Q: What does GGA-PBE give for rhombohedral Ga2InP3 in R3?
A: The a-axis length is 6.908 angstrom, the c-axis lattice parameter is 19.72 angstrom, the crystal density is 4.245 g/cc, the mean nearest-neighbour distance is 2.413 angstrom, the distance from gallium to the closest atom in its first coordination shell is 2.360 angstrom and the first-shell Ga bond distance (max.) is 2.444 angstrom.

Task: estimate the GFN1-xTB (tight binding) result for SnTi3O8 in P3m1.
Answer: atomic volume 22.5 Å^3/atom

Task: estimate the GFN1-xTB (tight binding) result for SiGe in P3m1.
Answer: shear modulus (VRH average) 39.98 GPa, Hill Young's modulus E_H 102.5 GPa, stiffness matrix element C11 137.5 GPa, stiffness matrix element C12 52.60 GPa, stiffness matrix element C13 45.39 GPa and stiffness matrix element C33 144.1 GPa

Task: estimate the GGA-PBEsol result for orthorhombic C4CoSc3 in Immm (+4.5% biaxial strain in the (001) plane, other dimensions held).
Answer: mean nearest-neighbour distance 1.890 angstrom, distance from cobalt to the closest atom in its first coordination shell 2.092 angstrom and first-shell Co bond distance (max.) 2.092 angstrom

Q: What does PET-OMat-S (machine-learned potential) give for Ba2RuTaO6 in P4/mmm?
A: The lowest optical-branch frequency at the BZ center (negative for an imaginary mode) is 92.15 cm⁻¹.

Q: What does LAK give for L10-ordered GaMn?
A: The net spin moment is 1.42 μB per atom.

Task: estimate the GGA-PBEsol result for ThCr2Si2-type BaCu2S2 (+2% uniaxial strain along [100], other dimensions held) (remark: without LO-TO splitting).
Answer: highest optical phonon frequency at Γ 294 cm⁻¹

Task: estimate the BLYP result for RbHg2AsSe in I-4m2.
Answer: atomic volume 38.9 Å^3/atom

Task: estimate the HSE06@PBE result for orthorhombic Cd3SeTe2 in Imm2 (+1.5% biaxial strain in the (010) plane, other dimensions held).
Answer: calculated bandgap 1.15 eV

Q: What does GFN1-xTB (tight binding) give for an ultrathin sheet of Se2Zr (+1.2% uniaxial strain along a shortest lattice vector)?
A: The strain energy E_s is 0.839 meV per atom and the 2D uniaxial stress σ (positive in tension) is 0.519 N/m.

Task: estimate the PBE+U result for trigonal Ag2FNiO2 in P-3m1.
Answer: net spin moment 0.17 μB per atom

Task: estimate the AM05 result for NiW in P4/mmm.
Answer: density of states within about 0.2 eV of the Fermi energy 0.908 states/eV per atom

Q: What does MACE-MPA-0 (machine-learned potential) give for orthorhombic CrLiO4Ti in Imma?
A: The shear modulus (VRH average) is 48.49 GPa, the Hill Young's modulus E_H is 126.7 GPa, the Poisson's ratio (Voigt–Reuss–Hill average) is 0.306, the v_L (polycrystal) is 6.774 km/s, the shear sound speed (polycrystalline) is 3.581 km/s and the θ_D^el is 540.6 K.

Q: What does GFN1-xTB (tight binding) give for orthorhombic ordered InP0.25As0.5Sb0.25 in Amm2?
A: The atomic volume is 28.8 Å^3/atom.

Q: What does SevenNet-0 (machine-learned potential) give for tetragonal NbO6Sr2Zr in P4/mmm?
A: The stiffness matrix element C44 is 53.45 GPa, the Poisson's ratio (Voigt–Reuss–Hill average) is 0.302, the v_L (polycrystal) is 6.898 km/s, the shear sound speed (polycrystalline) is 3.671 km/s and the θ_D^el is 503.6 K.

Task: estimate the revPBE result for hexagonal Co5Pd in P-6m2.
Answer: density of states within about 0.2 eV of the Fermi energy 0.944 states/eV per atom, spin polarization P close to the Fermi level -66.78 % and maximum local spin moment 1.769 μ_B

Task: estimate the GGA-PBEsol result for tetragonal ordered Al0.25In0.25Ga0.5As in P-4m2 (-2.25% uniaxial strain along [110], other dimensions held).
Answer: mean nearest-neighbour distance 2.469 angstrom, distance from arsenic to the closest atom in its first coordination shell 2.452 angstrom and first-shell As bond distance (max.) 2.583 angstrom

Q: What does LDA give for defect chalcopyrite CdGa2Se4 in I-4?
A: The m_e* is 0.12 m_0.
Experiment gives CdGa2Se4 (I-4) an electron mass of 0.14 m_e (single crystal, 13 K, analysis of measured exciton spectra).

Q: What does r²SCAN give for α-Sn in Fd-3m?
A: The Poisson's ratio (Voigt–Reuss–Hill average) is 0.252, the Vickers hardness (empirical model) is 3.825 GPa, the v_L (polycrystal) is 3.704 km/s, the shear sound speed (polycrystalline) is 2.132 km/s and the θ_D^el is 214.7 K.
In experiments on it, the Debye temperature is 210 K (gray). In experiments on Sn (I41/amd), the longitudinal speed of sound is 3320 m/s (298 K, rolled) and the transverse speed of sound is 1670 m/s (298 K, rolled). In experiments on Sn (beta (white tin), I41/amd), the Poisson's ratio is 0.33. In experiments on Sn (phase not stated), the Knoop hardness is 7.1 kgf/mm² (polycrystal, 100 g load).

Q: What does rev-vdW-DF2 give for orthorhombic MnO4Se in Cmcm?
A: The formation energy per atom is -1.01 eV/atom.

Q: What does MACE-MPA-0 (machine-learned potential) give for AgCu2Al in R3m?
A: The atomic volume is 14.5 Å^3/atom.

Q: What does r²SCAN give for rhombohedral C5NbTa2Ti2 in R3m (at 1.5 GPa)?
A: The a-axis length is 3.124 angstrom, the c-axis lattice parameter is 38.17 angstrom, the crystal density is 9.428 g/cc, the mean nearest-neighbour distance is 2.200 angstrom, the distance from tantalum to the closest atom in its first coordination shell is 2.205 angstrom and the first-shell Ta bond distance (max.) is 2.227 angstrom.

Task: estimate the LDA result for a sheet of TiTe2.
Answer: lowest optical-branch frequency at the BZ center (negative for an imaginary mode) 96.55 cm⁻¹

Q: What does GGA-PBE give for monoclinic ordered Hf0.5Ti0.5SiO4 in P2?
A: The atomic volume is 10.8 Å^3/atom.